(C2H3N)2(I2) (space group C2/m)
functional: r2SCAN+D4
net moment: 0.00 μB per atom

Rb2Y2SnS6 (space group P-31m)
functional: HSE06
calculated band gap: 2.34 eV

MgCr3HfN5 (space group P21/m)
functional: r2SCAN
largest atomic moment: 2.38 μB
lead of parallel spins over the best other order: -166 meV per magnetic atom

CsYTe2 (space group P63/mmc)
functional: r2SCAN
electronic permittivity by r2SCAN: 5.85

cubic dititanium carbide
functional: r2SCAN
energy of formation: -0.75 eV per atom

Tl4Ti3F13 (space group P1)
functional: r2SCAN+U
net moment: 0.15 μB per atom

ZnAl2Se4 (zinc aluminum selenide) (space group I-42m)
functional: r2SCAN
volume: 24.0 Å³ per atom
experiment: ZnAl2Se4 (I-4): volume 23.58 Å³/atom (diffraction)

Be7B26 (space group P1)
functional: r2SCANh
calculated least direct gap: 1.16 eV
density: 2.33 g/cm³

Cs2MnCl4 (space group P21/m)
functional: PBE
net moment: 0.00 μB per atom

KAlSiS4 (space group I-4)
functional: PBE
volume: 25.8 Å³ per atom

Ho3Pt2Si3 (space group Cmcm)
functional: PBE
density: 10.37 g/cm³
energy above competing phases: -3 meV/atom
states at Fermi level: 0.29 per eV per atom

KLiSO4 (potassium lithium sulphate) (space group P31c)
functional: r2SCAN
electronic permittivity by r2SCAN: 2.19

PbSiSe3 (space group P21/c)
functional: r2SCAN+rVV10
remark: the crystal is unstable
energy to give off solid Se: 0.65 eV per Se atom

Fe2Mo4O15 (space group P-6)
functional: r2SCAN+U
largest atomic moment: 3.93 μB
magnetisation: 0.00 T
lead of parallel spins over the best other order: -5.3 meV per magnetic atom

HoTa4C5 (space group I4/m)
functional: PBE
density: 13.30 g/cm³
energy above competing phases: 12 meV/atom
states at Fermi level: 0.28 per eV per atom

Bi3Ni4S3 (space group P21/m)
functional: r2SCAN+rVV10
volume: 18.4 Å³ per atom